DFT results

| formula | space group | case | method | remark | result | observed |
|---|---|---|---|---|---|---|
| CaMg2Sb2 | P-3m1 | pressurized to 6 GPa | LDA | without LO-TO splitting | ω_max(Γ) 280 cm-1 | - |
| CoMn3Ni4 | P4/mmm | ε_[110] = +0.8%, uniaxial | PBEsol+DMFT | not the ground state | largest paramagnetic-state d-shell local moment at long times 2.322 μ_B; max. instantaneous d moment 2.881 μ_B | - |
| InGa5Al2P8 | R3m | - | r2SCAN | - | lowest optical phonon frequency at Γ (imaginary shown as negative) 38.21 cm-1; orientation-averaged phonon thermal conductivity at 300 K 34.75 W/(m·K); lattice thermal conductivity perpendicular to the c axis at 300 K 41.98 W/(m·K); κL along the c axis at 300 K 20.29 W/(m·K); lattice thermal conductivity (κxx + κyy + κzz)/3 at 300 K with one isotope per element 35.82 W/(m·K) | - |
| LiYPtSn | F-43m | - | LDA | without LO-TO splitting | ω_max(Γ) 336 cm-1 | - |
| ordered In0.5Al0.5S | Ima2 | - | r2SCAN | - | E_f -1.0 eV/atom | - |
| MgCuAl | Cmcm | - | PBEsol | - | lowest optical phonon frequency at Γ (imaginary shown as negative) 99.86 cm-1; total EPC strength λ 0.294; electron MFP at 300 K 16.63 nm | - |
| SrNiIn3 | Fmm2 | - | MACE-MPA-0 (machine-learned potential) | - | ω_max(Γ) of the simulation cell 203.8 cm-1 | - |
| niobium monoboride | Pnma | - | r2SCAN | - | B0 273 GPa | - |
| MgCaO2 | R-3m | lattice fixed to that of MgCdO2 | LDA+U | - | static εr 12 | - |
| C4S6 | P21/c | - | BEEF-vdW | doubtful: it relaxed to a cell whose proportions differ from the given one's by over 8% | V/N 23 Å³/atom | volume 19.62 Å³/atom (293 K, diffraction) |
| NbNiGe | P4/nmm | - | PBEsol | - | density of states N(E) averaged over approximately EF ± 0.2 eV 0.834 states/eV per atom; arithmetic mean of the Voigt and Reuss shear moduli 83.95 GPa; aggregate Young's modulus Y (VRH) 221.6 GPa; single-crystal elastic constant C11 278.0 GPa; single-crystal elastic constant C12 168.9 GPa; single-crystal elastic constant C13 158.1 GPa | - |
| Ba3SrO3 | R3m | - | PBEsol | - | E_f -2.2 eV/atom | - |
| ordered Sn0.1Ge0.1Si0.8 | R3m | - | r2SCAN | - | lowest optical phonon frequency at Γ (imaginary shown as negative) 55.08 cm-1; orientation-averaged phonon thermal conductivity at 300 K 48.41 W/(m·K); lattice thermal conductivity perpendicular to the c axis at 300 K 60.95 W/(m·K); κL along the c axis at 300 K 23.32 W/(m·K); lattice thermal conductivity (κxx + κyy + κzz)/3 at 300 K with one isotope per element 54.61 W/(m·K) | - |
| Ir4Sb3AsSe4 | R3 | - | r2SCAN | - | average electronic part of the relative permittivity 15.91; zero-frequency electronic refractive index (directional average) 3.989 | - |
| LaPtZn | P-6m2 | - | PET-OMat-S (machine-learned potential) | - | B0 83 GPa | - |
| CoMoN2 | P63mc | - | HSE06 | - | net magnetization 0.7 Bohr magnetons per atom | - |
| CaF2-type nickel disilicide | - | - | optB86b-vdW | - | V/N 13 Å³/atom | volume 13.17 Å³/atom (diffraction) |
| Cu2ZnSiS4 | Pmn21 | +2.25% uniaxial strain along [001], other dimensions held | r2SCAN | without LO-TO splitting | ω_max(Γ) 507 cm-1 | - |
| CsCl2 | C2/m | - | GW (G0W0 from r2SCAN) | - | calculated energy band gap 4.9 eV | - |
| CaAg | Cmcm | - | r2SCAN | - | lowest optical phonon frequency at Γ (imaginary shown as negative) 77.20 cm-1 | - |
| scandium dioxide | P-1 | - | r2SCAN | without LO-TO splitting | ω_max(Γ) 1064 cm-1 | - |
| Ag2GaBO4 | I-4 | biaxial ε∥ = +0.75%, (001) plane | HSE06 | - | lowest optical phonon frequency at Γ (imaginary shown as negative) 74.80 cm-1 | - |
| MoCr5 | C2/m | - | PBEsol | - | lowest optical phonon frequency at Γ (imaginary shown as negative) 170.7 cm-1 | - |
| AuCu3 | Pmmm | - | r2SCAN | - | calculated energy band gap 0.0 eV | AuCu3 (phase not stated): band gap 0 eV (metallic, no gap) |
| ordered Hg0.25Zn0.75Se | R3m | - | HSE06 | - | calculated minimum direct band gap 1.162 eV | - |
| V2WTa2 | R-3m | lattice fixed to that of V2WMo2 | PBEsol | - | ρλ along the c-axis 4.935 10⁻¹⁶ Ω m² | - |
| MgRuSn2O6 | C2/m | - | r2SCAN | doubtful: it relaxed to a cell whose proportions differ from the given one's by over 8% | B0 129 GPa | - |
| Lu3InN | Pm-3m | lattice fixed to that of Sc3InN | r2SCAN+rVV10 | - | density of states N(E) averaged over approximately EF ± 0.2 eV 0.306 states/eV per atom | - |
| ordered Sn0.1Si0.3Ge0.6 | Cm | pressurized to 8 GPa | PET-OMat-S (machine-learned potential) | without LO-TO splitting | ω_max(Γ) 431 cm-1 | - |
| HfPt4Se9Te | P3m1 | biaxial ε∥ = +2.4%, (0001) plane | rMS-RPBEl | - | density of states N(E) averaged over approximately EF ± 0.4 eV 0.257 states/eV per atom | - |
| Mn2CSb | P63/mmc | on the lattice of Nb2CSb | SevenNet-0 (machine-learned potential) | - | lowest optical phonon frequency at Γ (imaginary shown as negative) -36.51 cm-1 | - |
| KLi2BN2 | I4/mmm | - | PBEsol | without LO-TO splitting | ω_max(Γ) 1686 cm-1 | - |